Computed values

## Ru2B3 [#194]
r²SCAN results
atomic volume: 9.4 Å³ per atom
experiment: volume 9.36 Å³/atom (diffraction)

## Li6Ni9(PO4)8 [P-1]
r2SCAN+U results
atomic volume: 10.5 Å³ per atom

## C11b Ni2Ta
r²SCAN results
atomic volume: 12.9 Å³ per atom
experiment: volume 13.11 Å³/atom (diffraction)

## tetragonal MoSrO4
vdW-DF-cx results
atomic volume: 14.5 Å³ per atom
experiment: volume 14.59 Å³/atom (diffraction)

## In6Cd2Mg3 [#2]
r2SCAN+rVV10 results
atomic volume: 23.3 Å³ per atom

## IrCa4O6 [#167]
r2SCAN+rVV10 results
atomic volume: 12.6 Å³ per atom
experiment: volume 12.59 Å³/atom (293 K, diffraction)

## Zn7MgO8 [#8]
HSE results
atomic volume: 11.9 Å³ per atom

## InSb2Se4 [#166]
r2SCAN+rVV10 results
atomic volume: 26.3 Å³ per atom

## YInSe3 [R3m]
r²SCAN results
atomic volume: 29.5 Å³ per atom

## Mo16Mg7PbO32 [#121]
r2SCAN+U results
atomic volume: 12.3 Å³ per atom

## LaMgPd2Al [P4/nmm]
r²SCAN results
atomic volume: 20.8 Å³ per atom

## Rb2MgMoO2(PO4)2 [P1]
r²SCAN results
atomic volume: 14.5 Å³ per atom

## AlMoHf [#38]
r²SCAN results
atomic volume: 17.5 Å³ per atom

## ZrCuRbTe3 [#63]
r2SCAN+rVV10 results
atomic volume: 30.4 Å³ per atom

## ThMn3Al2 [P6/mmm]
r²SCAN results
atomic volume: 18.3 Å³ per atom

## Pt8MgCa3 [#160]
r²SCAN results
atomic volume: 18.5 Å³ per atom

## SnTi2CaO6 [#31]
HSE results
atomic volume: 11.9 Å³ per atom

## Al4Pt5Pd4 [#87]
r²SCAN results
atomic volume: 14.6 Å³ per atom

## double perovskite NbScBa2O6
r²SCAN results
atomic volume: 14.0 Å³ per atom

## ZnMg3S4 [#215]
r²SCAN results
atomic volume: 21.9 Å³ per atom

## quadruple perovskite Cr4Cu3LaO12
r2SCANh results
atomic volume: 9.7 Å³ per atom

## AuPdO2 [#12]
r²SCAN results
atomic volume: 13.9 Å³ per atom

## NdAsO4 [I41/amd]
r2SCAN+rVV10 results
atomic volume: 14.2 Å³ per atom

## GaZnLa [#194]
r²SCAN results
atomic volume: 23.4 Å³ per atom